Simulation summary

With PBE, we obtain for orthorhombic Ti2GeO [Cmmm] a cell volume per atom of 14.8 Å3/atom. Calculations on wurtzite InN with GFN1-xTB (tight binding) yield a cell volume per atom of 17.4 Å3/atom. Experiment gives it a volume of 15.39 Å³/atom (diffraction). With r2SCAN, we obtain for Na4HgAs2 [R-3m] a cell volume per atom of 28.1 Å3/atom. With SCAN, we obtain for hexagonal NbMg14Na [P-6m2] a cell volume per atom of 22.3 Å3/atom. With PBE, we obtain for orthorhombic In7P3Sb4 [Imm2] (uniaxial strain ε = +0.5% along [100]) a cell volume per atom of 32.0 Å3/atom. Calculations on orthorhombic PtIr5W6 [Pmm2] (under 2.5 GPa) with PET-OMat-S (machine-learned potential) yield a cell volume per atom of 15.1 Å3/atom. Calculations on Pt7PdGeSi7 [Pm] (+2% biaxial strain in the (001) plane) with PET-MAD-S 1.6 (machine-learned potential) yield a cell volume per atom of 15.6 Å3/atom. With MACE-MPA-0 (machine-learned potential), we obtain for LiAlAs2O7 [C2] a cell volume per atom of 11.4 Å3/atom. With PET-OMat-S+D3(BJ) (machine-learned potential), we obtain for 2H-BaMnO3 [P63/mmc] (at 1.5 GPa) (remark: not the ground state) a cell volume per atom of 13.8 Å3/atom. As measured, BaMnO3 (P63/mmc) at ambient pressure has a volume of 13.54 Å³/atom (diffraction). Calculations on monoclinic Ga2Sc2SiO8 [C2/m] with PBEsol yield a cell volume per atom of 11.6 Å3/atom. Calculations on rhombohedral Mo2TiB6 [R-3m] with PBEsol yield a cell volume per atom of 8.5 Å3/atom. Calculations on C-type Y2O3 (+1.2% (001) biaxial strain) with PBEsol yield a cell volume per atom of 14.8 Å3/atom. In the lab, unstrained Y2O3 (Ia-3) shows a volume of 14.81 Å³/atom (diffraction). With SevenNet-0 (machine-learned potential), we obtain for orthorhombic ordered SrHf0.5Ti0.5O3 [Amm2] a cell volume per atom of 13.5 Å3/atom. With PET-OMat-S (machine-learned potential), we obtain for rock-salt SnAs [Fm-3m] a cell volume per atom of 24.3 Å3/atom. With PET-OMAD-S+D3(BJ) (machine-learned potential), we obtain for Li2VBiO6 [R3] a cell volume per atom of 10.5 Å3/atom. With GFN1-xTB (tight binding), we obtain for SnPbSi14 [P-42m] a cell volume per atom of 23.5 Å3/atom.